Simulation summary

Task: estimate the r2SCANh result for half-Heusler MnPtSn.
Answer: spin moment per Mn atom 4.30 Bohr magnetons
Measurements on it find an ordered moment of 3.52 μB (cubic half-Heusler, for Mn, 2 K, powder neutron diffraction).

Task: estimate the DFT-r2SCAN result for BaTi5O11 [P21/c] (structure relaxed with r2SCAN+rVV10) (remark: of the electrons alone, at long wavelengths).
Answer: refractive index 2.33 and optical anisotropy Δn 0.0713

Q: What does BEEF-vdW give for β-NaFeO2-type LiGaSe2?
A: The formation enthalpy is -0.93 eV per atom.

Q: What does DD-RSH-CAM with spin-orbit coupling give for CdSiP2 [I-42d] (at the r2SCAN geometry)?
A: The calculated energy band gap is 2.04 eV.
In the lab, CdSiP2 (I-42d) shows a band gap of 2.1 eV (chalcopyrite, 300 K).

Q: What does DFT-PBEsol give for L12 FePd3 [Pm-3m]?
A: The spin moment per Pd atom is 0.36 Bohr magnetons.
Measurements on it find an ordered moment of 0.51 μB (Cu3Au type, for Pd, 300 K, neutron diffraction and magnetization).

Q: What does DFT (LDA) give for hexagonal close-packed Os?
A: The C33 is 919 GPa, the C44 is 282 GPa and the C66 is 283 GPa.
As measured, it has a C33 of 819.9 GPa (single crystal, 300 K), a C44 of 270 GPa (single crystal) and a C66 of 268 GPa (single crystal).

Task: estimate the HSE06+D3 result for B2 TiNi [Pm-3m].
Answer: lattice parameter a 2.969 Å
As measured, it has a = 3.015 Å.

Task: estimate the rev-vdW-DF2 result for rocksalt PbTe [Fm-3m].
Answer: C33 117 GPa, C44 13.9 GPa and C66 13.9 GPa
When PbTe (Fm-3m) is measured, the C44 is 13 GPa (302 K, ultrasonic pulse-echo).

Task: estimate the vdW-DF3-opt2 result for AlB2-type ZrB2 [P6/mmm].
Answer: effective isotropic shear modulus μ 234 GPa, polycrystalline elastic modulus E 532 GPa, polycrystalline Poisson's ratio ν 0.137, C11 568 GPa, C12 59.3 GPa and C13 128 GPa
Experimentally, it has a shear modulus of 221 GPa, a Young's modulus of 489 GPa (AlB2 type (C32), ceramic, 99.8% dense), a Poisson's ratio of 0.11 (polycrystal), a C11 of 567.8 GPa (single crystal, 300 K), a C12 of 56.9 GPa (single crystal, 300 K) and a C13 of 120.5 GPa (single crystal, 300 K).

Task: estimate the G0W0 and the Wannier-Mott model, for the lowest exciton, which may be dark or indirect result for CsTmCdTe3 [Cmcm] (structure relaxed with r2SCAN+rVV10) (remark: with the binding by the Wannier–Mott model; 4f levels left out).
Answer: calculated optical band gap 2.80 eV
In experiments on it, the band gap is 2.01 eV (orthorhombic).

Task: estimate the r2SCAN+rVV10 result for zincblende CdSe.
Answer: cohesive energy per atom 2.74 eV per atom
Measurements on CdSe (P63mc) find a cohesive energy of 2.46 eV per atom (Born-Haber cycle).

Q: What does OFR2 give for cubanite (CuFe2S3) [Pnma]?
A: The spin moment per Fe atom is 2.87 Bohr magnetons.
In the lab, it shows an ordered moment of 3.2 μB (orthorhombic cubanite, single crystal, for Fe, neutron diffraction).